First-principles data

Ni2ReSn (Fm-3m), at the lattice parameters of Ni2MnSn; SevenNet-l3i5 (machine-learned potential); C<sub>11</sub>: 235.3 GPa; C<sub>12</sub>: 235.2 GPa; C<sub>44</sub>: 76.10 GPa
ZrAu (Pm-3m, #221); DFT (PBEsol) (remark: doubtful); mean density of states in a window of roughly ±0.2 eV centred on E<sub>F</sub>: 1.330 states/eV per atom
LiAgCl2 (R-3m); r2SCAN meta-GGA; m<sub>e</sub>*: 0.41 m_0
TiPBr (P3m1, #156); DFT (PBE); computed lowest direct bandgap: 1.207 eV
ordered Ge<sub>0.25</sub>Si<sub>0.75</sub> (P-4m2, #115); PET-OMAD-S (machine-learned potential); minimum optical phonon frequency ω<sub>min</sub> at the Γ point (imaginary modes negative): 115.0 1/cm
Nb2O5 (P2/m); SevenNet-l3i5 (machine-learned potential); total-energy difference E − E_I4/mmm: -83.78 meV per atom
Zn3S2Se (Cc), -1.6% uniaxial strain along [100]; DFT-LDA; E<sub>strain</sub>: 1.710 meV per atom; σ<sub>uniaxial</sub> (tensile > 0): -1.558 GPa
edgarbaileyite (Hg<sub>6</sub>Si<sub>2</sub>O<sub>7</sub>), +2% equibiaxial strain in (010), other strain components zero; HSE06@PBE; computed energy band gap: 1.94 eV
CeTi<sub>2</sub>Sn<sub>2</sub>Sb (P4mm, #99); DFT (PBE); V/N: 25.7 Å3/atom
Cu<sub>2</sub>Zn<sub>3</sub>O<sub>5</sub> (R3m, #160), constrained to the Cd<sub>2</sub>Zn<sub>3</sub>O<sub>5</sub> lattice; DFT-LDA; net magnetic moment μ: 0.00 Bohr magnetons per atom
CuIn (P4/mmm, #123), relaxed from Cmmm; DFT (PBEsol); mass density: 8.868 g cm⁻³; average distance from each atom to its closest neighbor: 2.817 Å; unit cell dimension a: 3.005 Å; length of lattice vector c: 3.698 Å; minimum Cu–neighbor distance d<sub>min</sub>: 2.817 Å
HfZrSi<sub>2</sub>O<sub>8</sub> (I-4m2, #119); DFT (PBE) (remark: doubtful); m<sub>e</sub>*: 2.15 m_0
PbSn4SeTe4 (I4/mmm), -1% biaxial strain in the (001) plane; DFT (PBEsol); (001) out-of-plane strain: 0.102 %
HfZr<sub>2</sub>TiN<sub>4</sub> (Pmm2, #25), uniaxial strain ε = +1% along [100]; DFT (PBE); longest Ti–neighbour distance in the first coordination sphere: 2.229 Å; mean lateral strain ε<sub>lat</sub>: -0.206 %
Co (Fm-3m), spins alternating (111) planes; DFT (PBEsol); V/N: 9.9 Å3/atom; vs measured: Co (Fm-3m): volume 11.13 Å³/atom (291 K, diffraction)
Ta<sub>3</sub>Si<sub>3</sub>C<sub>5</sub> (Cm, #8); DFT-LDA; mean density of states in a window of roughly ±0.4 eV centred on E<sub>F</sub>: 0.186 states/eV per atom
MgCdIn<sub>4</sub>Te<sub>8</sub> (F-43m, #216); DFT (PBE); mean density of states in a window of roughly ±0.4 eV centred on E<sub>F</sub>: 0.118 states/eV per atom
ScGaO3 (Pm-3m); MACE-MPA-0+D3(BJ) (machine-learned potential); B<sub>0</sub>: 200 GPa
ordered Zr<sub>0.5</sub>Ti<sub>0.5</sub>O<sub>2</sub> (C2, #5); DFT (PBEsol); average distance from the Ti site to its 4 nearest neighbors: 1.812 Å
PbSiS4 (I-4), at 3 GPa; rev-vdW-DF2; computed energy band gap: 0.35 eV
4H-SnS<sub>2</sub>, (0001) in-plane biaxial strain of +1.6%; PBE+D3(BJ); static dielectric constant ε<sub>0</sub>: 15.8; vs measured: unstrained SnS2 (P-3m1): static permittivity 17.8 (in the basal plane, infrared reflectivity)
GeSiO4 (P-6m2), at 2 GPa; rigid-ion Morse (force field); V/N: 18.6 Å3/atom
α-PbO2-type GeO<sub>2</sub> (Pbcn, #60); DFT (PBE); m<sub>e</sub>*: 0.22 m_0
LuNbO<sub>4</sub> (P-4m2, #115), pressure: 12 GPa; mBJ (remark: doubtful); m<sub>e</sub>*: 0.89 m_0
NbTi<sub>3</sub>Si<sub>2</sub>Ge<sub>2</sub> (Pmmm, #47), pressure: 7.5 GPa; DFT-LDA; mean density of states in a window of roughly ±0.2 eV centred on E<sub>F</sub>: 0.590 states/eV per atom
brannerite-type CdV<sub>2</sub>O<sub>6</sub>, +3% equibiaxial strain in (010), other strain components zero; PET-OMat-S (machine-learned potential); E<sub>strain</sub>: 7.328 meV per atom; average in-plane stress (σ<sub>xx</sub> + σ<sub>yy</sub>)/2 (tensile > 0): 2.087 GPa
In<sub>6</sub>GaSb (P-6m2, #187); DFT (PBE); V/N: 26.9 Å3/atom
Cs<sub>3</sub>BrI<sub>2</sub> (P4/mmm, #123), (001) in-plane biaxial strain of +1.5%; HSE06 hybrid DFT; computed lowest direct bandgap: 5.044 eV
ordered Ge<sub>1.5</sub>Si<sub>1.5</sub>N<sub>4</sub> (Pm, #6); PBE0@PBE; computed energy band gap: 5.54 eV
AgCuAl<sub>2</sub> (P3m1, #156); DFT (PBEsol); minimum optical phonon frequency ω<sub>min</sub> at the Γ point (imaginary modes negative): 74.52 1/cm
Rb<sub>2</sub>VMo<sub>3</sub>O<sub>12</sub> (C2, #5); PBE+U; V/N: 15.5 Å3/atom
BiYO2Te (I4mm), +0.8% uniaxial strain along [100]; PBE+D3(BJ); length of lattice vector c: 12.44 Å; mass density: 7.822 g cm⁻³; average distance from each atom to its closest neighbor: 2.494 Å; minimum distance from Te to its nearest neighbors: 3.376 Å; longest Te–neighbour distance in the first coordination sphere: 4.325 Å; mean lateral strain ε<sub>lat</sub>: -0.222 %